cubic NiCr2S4 (Fd-3m, cubic) was studied in r2SCAN, where its formation enthalpy equals -0.9 eV per atom.
LaRh3ZnSi (P-6m2) was studied in r2SCAN, where its formation enthalpy equals -0.9 eV per atom.
monoclinic CeOs5B4 (P2/m, monoclinic) was studied in r2SCAN, where its formation enthalpy equals -0.3 eV per atom.
cubic DyTl (Pm-3m, cubic) was studied in r2SCAN, where its formation enthalpy equals -0.5 eV per atom.
tetragonal CrClF2 (P4_2/mnm, tetragonal) was studied in r2SCAN+U, where its formation enthalpy equals -2.4 eV per atom.
hexagonal Hf6RuSb2 (P-62m, hexagonal) was studied in r2SCAN, where its formation enthalpy equals -0.5 eV per atom.
hexagonal Pd5PtSn3 (P6_3/mcm, hexagonal) was studied in r2SCAN, where its formation enthalpy equals -0.5 eV per atom.
Within r2SCAN+U+rVV10, BaMnO2 (Pna21) is found to have a formation enthalpy of -2.4 eV per atom.
CsCl-type LaMg was studied in PBE, where its formation enthalpy equals -0.1 eV per atom. Measurements on it find a formation enthalpy of -17.991 kJ/mol (298 K).
tetragonal LuAgTe2 (P-42_1m, tetragonal) was studied in r2SCAN+rVV10, where its formation enthalpy equals -1.0 eV per atom.
Within r2SCAN, monoclinic NiGaO(PO4) (C2/m, monoclinic) is found to have a formation enthalpy of -2.0 eV per atom.
Within r2SCAN+rVV10, orthorhombic Yb2O3 (Pmma, orthorhombic) is found to have a formation enthalpy of -3.4 eV per atom. Experimentally, Yb2O3 (Ia-3) has a formation enthalpy of -1814 kJ/mol (powder, 298 K, combustion calorimetry).